| compound | space group | case | functional | remark | result | measured |
|---|---|---|---|---|---|---|
| B2PSb | P3m1 | (11-20) surface, 5.2 Å film | PBE | - | WF 5.36 eV | - |
| Ga3In2As5 | No. 5 | - | PBEsol | without LO-TO splitting | top zone-centre optical mode 260 1/cm | In0.4Ga0.6As (alloy, F-43m): highest zone-centre phonon = 260 cm⁻¹ (far-infrared reflectivity) |
| CsCl-type PdMn(110) | - | 4.3 Å film | LDA (VWN) | not the ground state | total magnetic moment per atom 2.29 μ_B/atom | - |
| Al2GaScN4 | No. 99 | - | r²SCAN | - | theoretical bandgap 1.22 eV | - |